Within LDA, In2AlAsSb2 in P3m1 is found to have a lowest Γ-point phonon frequency excluding acoustic modes (imaginary reported as negative) of 35.79 cm-1.

Ti2MoVSi4 in Pmmm was studied in LDA, where its mean density of states in a window of roughly ±0.2 eV centred on EF equals 0.614 states/eV per atom.

Within PBEsol, LaLuO3 in P3m1 is found to have an average volume per atom of 14 Å3/atom.

Experimentally, CdS (F-43m) has a band gap of 2.41 eV (cubic). zinc-blende CdS in F-43m was studied in SCAN, where its calculated E_gap equals 1.5 eV.

Within SevenNet-l3i5 (machine-learned potential), Pd2Ni2SiGe3 in #6 (+3% biaxial strain parallel to (001)) is found to have an average volume per atom of 15 Å3/atom.

Within PBEsol, BaPbSn2O6 in #123 (P = 15 GPa) is found to have an a-axis lattice constant of 3.999 angstrom, a lattice parameter c of 7.991 angstrom, a theoretical density of 8.808 g cm⁻³, a mean nearest-neighbour distance of 2.159 angstrom, a shortest Pb nearest-neighbour distance of 2.810 angstrom and a longest Pb–neighbour distance in the first coordination sphere of 2.828 angstrom.

ScInAl2N4 in #10 was studied in LAK, where its calculated E_gap equals 2.5 eV.

As measured, unstrained AlTaO4 (alumotantite, Pbcn) has a density of 7.47 g/cm³. AlTaO4 in Cmc21 (+0.75% biaxial strain in the (001) plane) was studied in PBEsol, where its a-axis lattice constant equals 3.646 angstrom, its cell length b equals 16.05 angstrom, its lattice parameter c equals 4.890 angstrom, its theoretical density equals 6.310 g cm⁻³, its mean nearest-neighbour distance equals 1.841 angstrom and its shortest Ta nearest-neighbour distance equals 1.818 angstrom.

Within PBE, TiCu in #187 (P = 5 GPa) is found to have a mean density of states in a window of roughly ±0.2 eV centred on EF of 0.999 states/eV per atom and an avg. Fermi velocity vF of 3.078 10⁵ m/s.

In experiments on Fe3Ge (P63/mmc), the saturation moment per atom is 1.43 μB (Ni3Sn type). D019 Fe3Ge in P63/mmc was studied in WC, where its net magnetic moment μ equals 1.5 μB per atom.

In experiments on NbC (Fm-3m), the formation enthalpy is -140.7 kJ/mol (298 K). Within r2SCAN+SOC, NbC in #186 (remark: doubtful: it includes the strain energy of another functional's geometry) is found to have an E_form of -0.2 eV per atom.

In3Ga5N8 in P3m1 was studied in PET-MAD-S 1.6 (machine-learned potential), where its average volume per atom equals 13 Å3/atom.

Co2Pd in #164 (uniaxial strain ∥ [0001]: +0.75%) was studied in MEAM (force field), where its average volume per atom equals 12 Å3/atom.

orthorhombic RuB2 (uniaxial strain ∥ [001]: +1%) was studied in PBEsol, where its lowest Γ-point phonon frequency excluding acoustic modes (imaginary reported as negative) equals 137.8 cm-1.

Within PBE+U, BaEu2SiO5 in I4/mcm is found to have a largest local magnetic moment (spin contribution) of 6.740 Bohr magnetons.

Within HSE06@PBE, PbB2GeO6 in #148 (-1% biaxial strain parallel to (0001)) is found to have a calculated minimum vertical band gap of 5.783 eV.

Within PBEsol, MnCo2Pt in #25 is found to have a net magnetic moment μ of 1.6 μB per atom.

Experiment gives TaNi2 (I4/mmm) at ambient pressure a volume of 13.11 Å³/atom (diffraction). Within PBEsol, MoSi2-type TaNi2 (P = 10 GPa) is found to have an average volume per atom of 12 Å3/atom.

CPb3 in #6 (uniaxial strain ∥ [100]: -2.4%) was studied in PBEsol, where its a-axis lattice constant equals 7.769 angstrom, its cell length b equals 3.557 angstrom, its lattice parameter c equals 12.27 angstrom, its theoretical density equals 9.323 g cm⁻³, its mean nearest-neighbour distance equals 2.485 angstrom and its shortest C nearest-neighbour distance equals 1.286 angstrom.

MnNiS2 in #123 was studied in LDA, where its average volume per atom equals 13 Å3/atom.

In3AlN4 in #12 was studied in PBEsol, where its calculated minimum vertical band gap equals 1.365 eV.

Within r2SCAN, B2 CoAl in Pm-3m (remark: doubtful) is found to have a net magnetic moment μ of 0.1 μB per atom.

Experimentally, GaAl2N3 (alloy, P63mc) has a band gap of 4.87 eV (film, optical transmittance and reflectance). GaAl2N3 in #156 (under biaxial strain of +2% in the (11-20) plane, other dimensions fixed) was studied in HSE06@PBE, where its calculated E_gap equals 3.9 eV.

Within PBE, La2Ni2In in #127 ([100]–[001] shear strain: +2.25%) is found to have a mean density of states in a window of roughly ±0.2 eV centred on EF of 0.745 states/eV per atom, a strain energy of 1.209 meV per atom and a shear component of the stress tensor of 0.789 GPa.

Within rev-vdW-DF2, LaIrP in I41md (-2.25% biaxial strain in the (110) plane) is found to have an average volume per atom of 20 Å3/atom.

Na2PdI6 in #139 was studied in r2SCAN, where its average volume per atom equals 37 Å3/atom.

Within PBEsol, ScInO3 in #161 (+1% biaxial strain parallel to (0001)) is found to have a calculated minimum vertical band gap of 2.776 eV.

In experiments on SiO2 (P6222) at ambient pressure, the volume is 13.23 Å³/atom (diffraction). β-quartz SiO2 (P = 5 GPa) was studied in PET-MAD-S 1.6 (machine-learned potential), where its average volume per atom equals 13 Å3/atom.

Al2GeSiO7 in #8 (under biaxial strain of +1% in the (001) plane, other dimensions fixed) was studied in HSE06@PBE, where its calculated minimum vertical band gap equals 5.199 eV.

Within r2SCAN, CaAgAs in #189 is found to have a lowest Γ-point phonon frequency excluding acoustic modes (imaginary reported as negative) of 75.93 cm-1.

IrAl2 in #225 was studied in PBEsol (remark: without LO-TO splitting), where its ω_max(Γ) equals 324 cm-1.

Li2MnTa3O8 in #160 (+3% [0001] uniaxial strain, lateral dimensions fixed) was studied in rSCAN, where its calculated E_gap equals 0.0 eV.